Computed values

type-VIII clathrate Si, P substitutional (P_Si) (site 2 of 4), dopant: P, 4.35%
functional: HSE06
theoretical widest gap near the Fermi level: 1.692 eV
theoretical gap between filled and empty levels: 0.000 eV
experimental value: undoped Si (diamond-type): band gap 1.1 eV (indirect)

ordered Mg0.2Zn0.8O (C2/m, monoclinic), Sn replacing Zn (Sn_Zn) (site 1 of 2), site fraction 1/12
functional: PBEsol0
theoretical widest gap near the Fermi level: 2.564 eV
theoretical gap between filled and empty levels: 2.564 eV
experimental value: Mg0.2Zn0.8O (alloy, wurtzite, P63mc): optical gap 3.75 eV (film, 300 K, nominal composition, Mg fraction 0.1725 by EDX, Tauc plot of absorption)

rock-salt TlCl (Fm-3m, cubic), neutral Tl vacancy (V_Tl), supercell of 32 atoms
functional: optB88-vdW
theoretical widest gap near the Fermi level: 2.271 eV
theoretical gap between filled and empty levels: 0.000 eV
experimental value: undoped TlCl (Pm-3m): band gap 3.22 eV (indirect)

ordered Si2.5Ge0.5N4 (Pm, monoclinic), neutral Si vacancy (V_Si) (site 3 of 5), supercell of 28 atoms
functional: PBEsol
remark: doubtful: the moment doesn't fit the electron count, so bands are partly filled on this k-mesh
theoretical widest gap near the Fermi level: 2.943 eV
theoretical gap between filled and empty levels: 0.000 eV

Li8ZrO6 (R-3, rhombohedral)
functional: rSCAN
theoretical widest gap near the Fermi level: 5.609 eV
theoretical gap between filled and empty levels: 5.609 eV

SiC (I-4m2, tetragonal), ε_biaxial = -1.2%, strain plane (001)
functional: HSE06@PBE
theoretical widest gap near the Fermi level: 2.139 eV
theoretical gap between filled and empty levels: 2.139 eV
experimental value: unstrained SiC (phase not stated): band gap 2.86 eV (single crystal, 300 K, optical absorption)

Na6MnCl8 (Fm-3m, cubic), Mg replacing Na (Mg_Na), dopant: Mg, 16.7%
functional: r2SCAN
remark: doubtful: the moment doesn't fit the electron count, so bands are partly filled on this k-mesh
theoretical widest gap near the Fermi level: 2.079 eV
theoretical gap between filled and empty levels: 0.000 eV

Si2GeO6 (C2, monoclinic), neutral antisite Ge on the Si sublattice (Ge_Si), supercell of 36 atoms
functional: HSE06@PBE
theoretical widest gap near the Fermi level: 6.210 eV
theoretical gap between filled and empty levels: 6.210 eV

ordered Cd0.25Zn0.75Se (Pmm2, orthorhombic), I replacing Se (I_Se) (next to 4 Zn), +1.2% biaxial strain in the (100) plane (cubic {110}), 1 in 16 substituted
functional: rev-vdW-DF2
theoretical widest gap near the Fermi level: 0.674 eV
theoretical gap between filled and empty levels: 0.000 eV
experimental value: Cd0.25Zn0.75Se (alloy, F-43m): band gap 2.46 eV (film, 15 K, photoluminescence)

ordered Ge0.5Sn0.5O2 (P21/c, monoclinic)
functional: HSE06
theoretical widest gap near the Fermi level: 2.524 eV
theoretical gap between filled and empty levels: 2.524 eV

CsCaBr3 (P63/mmc, hexagonal)
functional: HSE06
theoretical widest gap near the Fermi level: 5.352 eV
theoretical gap between filled and empty levels: 5.352 eV

ordered GaP0.6As0.4 (Cm, monoclinic)
functional: HSE06
theoretical widest gap near the Fermi level: 1.900 eV
theoretical gap between filled and empty levels: 1.900 eV
experimental value: GaP0.6As0.4 (alloy, F-43m): band gap 2.1 eV (300 K)

smithsonite (ZnCO3) (R-3c, rhombohedral)
functional: PBE0@PBE
theoretical widest gap near the Fermi level: 6.697 eV
theoretical gap between filled and empty levels: 6.697 eV

LiC (Immm, orthorhombic), Al replacing C (Al_C), -1.5% (100) epitaxial strain, dopant fraction 1/16
functional: revTPSS
theoretical widest gap near the Fermi level: 1.143 eV
theoretical gap between filled and empty levels: 0.000 eV

Sc2InAl2N5 (R3m, rhombohedral), neutral antisite N on the Sc sublattice (N_Sc) (site 1 of 2), supercell of 40 atoms
functional: r2SCAN
theoretical widest gap near the Fermi level: 0.772 eV
theoretical gap between filled and empty levels: 0.772 eV

C3Si (P-4m2), neutral Si-on-C antisite (next to 2 C and 2 Si), under +1% of biaxial strain in the (001) plane, 32-atom cell
functional: GFN1-xTB (tight binding)
theoretical widest gap near the Fermi level: 1.173 eV
theoretical gap between filled and empty levels: 1.173 eV

MgHgZn3S5 (Cm, monoclinic), neutral S vacancy (V_S) (next to 4 Zn), supercell of 30 atoms
functional: HSE06@PBE
theoretical widest gap near the Fermi level: 2.110 eV
theoretical gap between filled and empty levels: 2.110 eV

Suzuki-type Li6MgCl8 (Fm-3m, cubic), neutral Cl vacancy (V_Cl) (5-fold site), supercell of 30 atoms
functional: PBE
theoretical widest gap near the Fermi level: 3.572 eV
theoretical gap between filled and empty levels: 0.468 eV

ordered Ga0.5Al0.5N (Cm, monoclinic)
functional: PBEsol
theoretical widest gap near the Fermi level: 2.861 eV
theoretical gap between filled and empty levels: 2.861 eV

half-Heusler ScPtSb
functional: PBE
theoretical widest gap near the Fermi level: 0.663 eV
theoretical gap between filled and empty levels: 0.663 eV

rock-salt AgCl (Fm-3m, cubic), Au replacing Ag (Au_Ag), site fraction 1/16
functional: AM05
theoretical widest gap near the Fermi level: 0.431 eV
theoretical gap between filled and empty levels: 0.431 eV
experimental value: undoped AgCl (Fm-3m): band gap 3.2 eV (298 K)

GeSe2, neutral antisite Se on the Ge sublattice (Se_Ge) in a sheet, supercell of 36 atoms
functional: PBE
theoretical widest gap near the Fermi level: 0.530 eV
theoretical gap between filled and empty levels: 0.530 eV

Ga2AlP3 (Cm, monoclinic), Se replacing P (Se_P) (next to 1 Al and 3 Ga), site fraction 1/15
functional: PBE
theoretical widest gap near the Fermi level: 1.655 eV
theoretical gap between filled and empty levels: 0.000 eV

ordered W0.5Mo0.5S2 (P-6m2, hexagonal), Nb replacing W (Nb_W), site fraction 1/4
functional: GFN1-xTB (tight binding)
theoretical widest gap near the Fermi level: 0.741 eV
theoretical gap between filled and empty levels: 0.000 eV
experimental value: undoped W0.5Mo0.5S2 (alloy, P63/mmc): band gap 1.4 eV (photoluminescence at ambient conditions)